Simulation summary

PBEsol predicts that a neutral Ni-on-Pt antisite in Co2 Ni1 Pt1 in I4/mmm, no. 139 (36 atoms per supercell, pure elements as reference) has an E<sub>form</sub> of 0.36 eV.

r2SCAN+SOC predicts that Hf substituting for Sc (14-fold site) in Ru4 Sc3 V1 in P4/mmm, no. 123 (1/12 substitution) has a DOS within ~0.4 eV of E<sub>F</sub> of 0.509 states/eV per atom.

PET-MAD-S 1.6+D3(BJ) (machine-learned potential) gives Ge1 S1 Se3 Sn1 in Cm, no. 8 a G<sub>H</sub> of 18.49 GPa, a Young's modulus (Voigt–Reuss–Hill average) of 47.71 GPa and a Poisson's ratio (Voigt–Reuss–Hill average) of 0.290.

r2SCAN+rVV10 predicts that a neutral missing Zr atom in C3 Hf2 Zr2 in P-1, no. 2 (supercell size: 28 atoms) has a DOS within ~0.4 eV of E<sub>F</sub> of 0.326 states/eV per atom.

HISS gives the (1 0 1) surface plane of Ba1 Fe2 O6 Sr2 in I4/mmm, no. 139 (7.6 Å slab) (remark: not the ground state) a magnetic moment per atom of 0.91 μ_B/atom.

HSE06 predicts that the (1 0 0) surface plane of Ag1 Al2 Cu1 Se4 in I-42m, no. 121 (14.0 Å slab) has an EA of 4.81 eV.

r2SCAN+D3(BJ)-ATM predicts that Bi substituting for Ti (site 2 of 3) in Ti10Ga6N in P-31m (1 in 20) has an energy of substitution of 2.15 eV.

r²SCAN predicts that Cd1 Mg1 Te2 in C2/m, no. 12 (remark: doubtful: the average over energy may be far from the value at the Fermi level itself, and can even change the other way) has a DOS within ~0.4 eV of E<sub>F</sub> of 0.242 states/eV per atom.

HSE06 predicts that MnVSb2O8 in Cmmm has a magnetic moment per atom of 0.50 μ_B/atom.

HSE06 gives U<sub>3</sub>O<sub>8</sub> (uranous-uranic oxide) in P-31m, no. 162 (remark: doubtful) a calculated energy band gap of 0.00 eV. In experiments on U3O8 (Amm2), the band gap is 1.89 eV (film, UV-vis spectroscopy).

r²SCAN predicts that a neutral Ta-on-W antisite (8-fold site) in Mo4 Ta1 W2 in I4mm, no. 107 (supercell size: 35 atoms) has an average outward breathing displacement of the defect's nearest neighbours of 0.017 Å and a maximum change in position of a host atom of 0.019 Å.

PBEsol gives Zn substituting for Al (next to 6 Al, 2 Cu and 4 Mo) in Al10 Cu1 Mo4 Ni1 in Pmmm, no. 47 (1/20 substitution) a DOS within ~0.4 eV of E<sub>F</sub> of 0.495 states/eV per atom, a spin polarization near the Fermi level of -10.77 %, a net μ<sub>spin</sub> per cell of 0.931 Bohr magnetons and a highest spin moment of any atom of 0.276 Bohr magnetons.

HSE06 predicts that a (10-11)-cut slab of Au4 Ga2 In1 (~11 Å thick, indexed on the ordered crystal's axes, outermost Ga replaced by Al) has a DOS within ~0.2 eV of E<sub>F</sub> of 0.253 states/eV per atom.

r²SCAN gives Mn2 Mo5 Ru4 Ta1 in I4mm, no. 107 an atomic volume of 14.3 Å³ per atom.

MS-PBEl predicts that As2 La1 Sb4 Y5 in P1, no. 1 (remark: doubtful: it includes the strain energy of another functional's geometry) has an alloy formation enthalpy from the C2/m parent compounds LaY<sub>5</sub>Sb<sub>6</sub> and LaY<sub>5</sub>As<sub>6</sub> of 23.49 meV atom⁻¹.

rev-vdW-DF2 predicts that Ga2 In1 N7 Sc4 in I4mm, no. 107 (remark: doubtful: it includes the strain energy of another functional's geometry) has a formation energy from the elements of -1.18 eV atom⁻¹.